crystal  space group  case  functional  remark  result  experiment
MgLa₂GeO₆  No. 148  +1% uniaxial strain along [11-20]  LDA  doubtful: the cells may differ in a second way, such as a distortion that only some of them made, so their differences needn't come from the stated change  E_strained − E_unstrained 0.322 meV per atom  -
HfS  No. 109  -  r²SCAN  -  V/N 17 Å3/atom  -
ordered Rb₂Se₀.₅Te₀.₅  No. 123  on the lattice of K4SeTe  GW (G0W0@r²SCAN)  -  calculated band gap Eg 3.7 eV  -
Al7As2Sb5  R3m  -  HSE  -  calculated band gap Eg 1.1 eV  -
CaCu₄Cd  No. 216  -  PBEsol+D3(BJ)  -  V/N 14 Å3/atom  -
LiCuGa₂Se₃S  No. 1  -  GGA-PBEsol  -  incompressibility 56 GPa  -
Ca₃PBr₃  No. 221  on the lattice of Ca3AsBr3  r²SCAN  -  average nearest-neighbour interatomic distance 2.964 Å; mean distance between the phosphorus site and the 6 closest atoms 2.964 Å  -
CsK₂Co₃Se₆  No. 12  -  GGA-PBEsol  -  incompressibility 59 GPa  -
body-centered cubic Pb  -  -  BEEF-vdW  -  density of states within about 0.2 eV of the Fermi energy 0.628 states/eV per atom; average electron speed at the Fermi level 12.28 10⁵ m/s; energy relative to the face-centred cubic (fcc) structure 38.38 meV per atom  -
Sr₆InGa₂Si₃  No. 5  -  r²SCAN  -  V/N 30 Å3/atom  -
TaTi₃Au₂  No. 38  -  PET-OMAD-S (machine-learned potential)  -  E_f -0.3 eV per atom  -
TaWNb  Amm2  -  r²SCAN+SOC  -  E_f 0.0 eV per atom  -
CaPt₃B  No. 99  -  SevenNet-l3i5 (machine-learned potential)  without LO-TO splitting  highest optical phonon frequency at Γ 619 cm^-1  -
PtNi₄  No. 87  -4.5% uniaxial strain along [110], other dimensions held  GGA-PBEsol  -  density of states within about 0.2 eV of the Fermi energy 1.419 states/eV per atom; spin polarisation near the Fermi level -69.24 %; largest single-site spin moment (m_max) 0.657 μB; E_strained − E_unstrained 30.10 meV per atom; uniaxial stress (+ tensile, − compressive) -20.21 GPa  -
1T-PdSe₂  -  -  r²SCAN  -  V/N 21 Å3/atom  PdSe2 (Pbca): volume 21.20 Å³/atom (diffraction)
Sc₄PAsBi₂  No. 10  +1.8% shear strain between [010] and [001]  SevenNet-0 (machine-learned potential)  -  E_strained − E_unstrained 0.489 meV per atom; τ_shear 0.363 GPa  -
LiCaAs  No. 187  -  WC  -  E_f -0.9 eV per atom  -
Ba₃Mg₃SbAs₂H₃  No. 146  -  WC  -  CBM effective mass 0.28 m_e  -
BaY₂O₄  No. 63  -  GGA-PBEsol  -  E_f -3.3 eV per atom  -
CaZnGeH  P4/nmm  -  GGA-PBEsol  -  basal-plane resistivity due to electron-phonon scattering at 300 K 14.40 μΩ·cm; ρc (phonon-limited, 300 K) 35.18 μΩ·cm; electron-phonon coupling parameter 0.419; conduction-electron mean free path at 300 K 9.219 nm  -
CdHg₂SeTe₂  No. 156  -  PBE0  -  calculated band gap Eg 0.7 eV  -
Sc2GaAlN4  I-4  -  PET-OMat-S (machine-learned potential)  -  polycrystalline shear modulus in the Voigt-Reuss-Hill approximation 62.00 GPa; VRH Young's modulus 164.1 GPa; elastic modulus C11 212.4 GPa; elastic modulus C12 125.5 GPa; elastic modulus C13 130.6 GPa; elastic modulus C33 193.4 GPa  -
BaSnHgO₂Cl₂  No. 8  -  mBEEF  doubtful  direction-averaged hole mass mh (harmonic mean) 2.315 m_e  -
YHfB₄  No. 191  -  r²SCAN+rVV10  -  density of states within about 0.2 eV of the Fermi energy 0.208 states/eV per atom; direction-averaged Drude plasma frequency 5.536 eV; free-carrier plasma energy in the ab plane 5.770 eV; free-carrier plasma energy in the c direction 5.034 eV; direction-averaged ρλ 12.70 10⁻¹⁶ Ω m²; resistivity–mean free path product in the basal plane 11.65 10⁻¹⁶ Ω m²  -
CoGa₂  No. 123  -2% biaxial strain in the (110) plane  r²SCAN+rVV10  -  density of states within about 0.2 eV of the Fermi energy 0.497 states/eV per atom; average electron speed at the Fermi level 5.611 10⁵ m/s; direction-averaged Drude plasma frequency 5.996 eV; direction-averaged ρλ 9.274 10⁻¹⁶ Ω m²; E_strained − E_unstrained 9.250 meV per atom; average in-plane normal stress (+ tensile, − compressive) -5.274 GPa  -
rock salt MgO  -  -  G0W0+BSE  -  BSE refractive index at 589 nm 1.750  refractive index 1.74 (mean index)
Na₂PdC₂  No. 164  -  PET-MAD-S 1.6+D3(BJ) (machine-learned potential)  -  V/N 17 Å3/atom  -
LuPdP  No. 38  -  SevenNet-0 (machine-learned potential)  -  V/N 18 Å3/atom  -
Mg₄SO₃  No. 38  -  r²SCAN+D3(BJ)  -  static dielectric constant κ 7  -
Ga₃AlN₃As  No. 156  +1.2% shear strain between [1-100] and [11-20]  r²SCAN  -  density of states within about 0.2 eV of the Fermi energy 0.107 states/eV per atom; E_strained − E_unstrained 0.291 meV per atom; τ_shear 0.737 GPa  -
CrBr₂Cl  No. 1  -  rVV10  -  E_f -1.2 eV per atom  -
In2SnTe4S  P1  -  GGA-PBEsol  -  V/N 36 Å3/atom  -